Task: estimate the PBE result for a ZrRuN2(11-20) slab [R-3m, rhombohedral] (10.0 Å film).
Answer: mean nearest-neighbour (NN) spacing 2.132 angstrom, height difference between the highest and lowest nuclei in the film 8.249 angstrom and minimum nearest-neighbour distance 2.091 angstrom

Task: estimate the MACE-MPA-0 (machine-learned potential) result for a ScLuO3(001) slab [C2/m, monoclinic] (17.6 Å film).
Answer: surface energy per unit area 0.9 J m-2

Task: estimate the r2SCAN result for fluorite-type PtGa2 [Fm-3m, cubic] (remark: doubtful).
Answer: mean density of states in a window of roughly ±0.4 eV centred on EF 0.320 states/eV per atom

Task: estimate the r2SCAN result for the (11-20) surface of delafossite CuGaO2 [R-3m] (5.9 Å film).
Answer: CBM depth below vacuum 3.8 eV

Q: What does rev-vdW-DF2 give for the neutral antimony vacancy in rhombohedral Sb2Te3 (35-atom cell, Sb-rich) (remark: doubtful)?
A: The ΔEf is 1.4 eV.

Q: What does LDA give for MoSeTe [P-3m1, trigonal]?
A: The calculated largest eigenvalue gap in the neighborhood of the Fermi level is 0.292 eV and the calculated energy gap between occupied and unoccupied states is 0.292 eV.

Q: What does PBE give for Nb substituting for Zr in Zr2Ir [I4/mcm] (1 in 16)?
A: The mean density of states in a window of roughly ±0.4 eV centred on EF is 1.090 states/eV per atom.

Q: What does PBEsol give for an AlVC2(11-20) slab [R3m, rhombohedral] (4.9 Å film)?
A: The surface energy per unit area is 2.3 J m-2.

Q: What does PBEsol give for a PdNiGe2(100) slab [Pmn2_1, orthorhombic] (5.3 Å film)?
A: The surface energy per unit area is 1.4 J m-2.

Q: What does AM05+U give for BaSrMnSnO6 [P3m1, trigonal] (remark: doubtful: the cell and its end members may not have kept one structure)?
A: The mixing energy relative to Ba2MnSnO6 and Sr2MnSnO6 in the P-3m1 structure is 5.572 meV per atom.

Q: What does PBE give for ScHF2 [P4/mmm]?
A: The lattice parameter a is 4.050 angstrom and the cell parameter along the c axis is 3.915 angstrom.

Q: What does PBE+D3(BJ) give for TiCl4 [P2/c, monoclinic]?
A: The V/N is 25 Å³/atom.
Measurements on TiCl4 (P21/c) find a volume of 29.62 Å³/atom (150 K, diffraction).

Task: estimate the PBE result for HfTaNbC3 [I4mm, tetragonal].
Answer: mean density of states in a window of roughly ±0.4 eV centred on EF 0.317 states/eV per atom

Task: estimate the PBEsol result for a MnPdTe2(10-10) slab [P-3m1, trigonal] (10.7 Å film).
Answer: E_vac − EF 4.8 eV

Q: What does SevenNet-0 (machine-learned potential) give for Ag2Al5 [R-3m] (remark: without LO-TO splitting)?
A: The highest optical phonon frequency at Γ is 290 cm⁻¹.

Task: estimate the WC result for the (010) surface of GeSiO4 [Cmmm] (12.3 Å film).
Answer: valence band maximum below the vacuum level 7.8 eV